Simulation summary

cubic Mg₂Ge, under 1.5 GPa pressure
functional: r2SCAN+rVV10
mean electron mass: 0.24 electron masses
measured: Mg2Ge (Fm-3m) at ambient pressure: electron mass = 0.18 m_e (quoted in a review)

SrGeO₃ (R32, no. 155), under 20 GPa pressure
functional: LDA
mean electron mass: 0.38 electron masses

ordered Mg₀.₅Cd₀.₅Sn₀.₅Ge₀.₅O₃ (R3, no. 146)
functional: PBEsol
mean electron mass: 0.23 electron masses

HCl (I4mm, no. 107), under 3 GPa pressure
functional: r2SCAN+D3(BJ)
mean electron mass: 0.57 electron masses

HgPbS₂ (R3m, no. 160)
functional: PBE
mean electron mass: 0.14 electron masses

ZnTe, (001) in-plane biaxial strain of +3.6%, no out-of-plane cell relaxation
functional: WC
mean electron mass: 0.05 electron masses
measured: unstrained ZnTe (cubic, F-43m): electron mass = 0.122 m_e

Cd₃Na₂Se₄ (P-43m, no. 215)
functional: PBE+D3(BJ)
mean electron mass: 0.12 electron masses

ordered Sc₀.₂₅In₀.₅Ga₀.₂₅N (Cm, no. 8)
functional: GLLB-SC
mean electron mass: 0.18 electron masses